DFT results

| Crystal | Symmetry | Case | Functional | Remark | Result | measured |
|---|---|---|---|---|---|---|
| MnP-type platinum monogermanide | Pnma | - | LAK | - | density of states within about 0.4 eV of the Fermi level 0.235 states/eV per atom | - |
| rock-salt InN | Fm-3m | (001) surface, 4.7 Å film | DFT-PBE | - | mean distance to the nearest neighbour 2.319 Å; distance between the film's outermost nuclei 2.342 Å; shortest distance between two atoms 2.319 Å | - |
| (001) CoNiSi₄ surface | C2/m | thickness t = 6.4 Å | MACE-MPA-0 (machine-learned potential) | - | surface energy 1.65 J/m² | - |
| zabuyelite (Li2CO3) | C2/c | - | PET-OMAD-S (machine-learned potential) | - | volume 9.7 Å³ per atom | volume = 9.88 Å³/atom (diffraction) |
| ordered BaZr₀.₅Ti₀.₅O₃ | P4mm | - | DFT-r2SCAN | - | volume 14.0 Å³ per atom | - |
| LaYZr₂O₇ | Imma | - | DFT-r2SCAN | doubtful | hole mass (harmonic mean over directions) 0.888 m_e | - |
| BiSbSe3 | - | sheet | PET-OMAD-S (machine-learned potential) | - | formation energy -0.31 eV per atom | - |
| Fe2CoPt3Ni2 | R3m | - | PET-OMat-S (machine-learned potential) | doubtful: the cell and its end members may not have kept one structure | energy of mixing from FeCo2Ni and FePt2Ni in the R3m structure 24.98 meV/atom | - |